Simulation summary

PtNiCu2Al4 (Pmmm), -3% biaxial strain in the (001) plane
functional: PET-OMat-S (machine-learned potential)
cell volume per atom: 13 A^3/atom

CdMg7 (P-6m2)
functional: r2SCAN meta-GGA
cell volume per atom: 22 A^3/atom

Ti2AgCu (P4mm, #99)
functional: DFT-LDA
cell volume per atom: 15 A^3/atom

TiV3O8 (P2/m, #10), -0.5% biaxial strain in the (001) plane
functional: SevenNet-0 (machine-learned potential)
cell volume per atom: 10 A^3/atom

Rb2MnSe2 (Ibam, #72)
functional: PET-OMat-S (machine-learned potential)
cell volume per atom: 34 A^3/atom
experimental value: volume = 33.13 Å³/atom (diffraction)

VNbO4 (Cmmm, #65), +3% biaxial strain in the (010) plane
functional: DFT (PBEsol)
cell volume per atom: 11 A^3/atom

InAl3P2As2 (R3m, #160), -1.5% biaxial strain in the (0001) plane
functional: PET-MAD-S 1.6 (machine-learned potential)
cell volume per atom: 22 A^3/atom

NiPdSi2 (P2_1, #4), +4.5% biaxial strain in the (100) plane
functional: PET-OMat-S (machine-learned potential)
cell volume per atom: 13 A^3/atom

Cd4TeSSe2 (P3m1, #156), -3% biaxial strain in the (0001) plane
functional: Stillinger-Weber (force field)
cell volume per atom: 27 A^3/atom

Sn3GeO8 (Cmmm)
functional: r2SCAN meta-GGA
cell volume per atom: 11 A^3/atom

Ba2BiTaO6 (P4/mmm, #123), at 8 GPa
functional: PET-OMat-S (machine-learned potential)
cell volume per atom: 15 A^3/atom

ZnHgSeTe (Pmm2, #25), -0.5% biaxial strain in the (100) plane
functional: SevenNet-0 (machine-learned potential)
cell volume per atom: 30 A^3/atom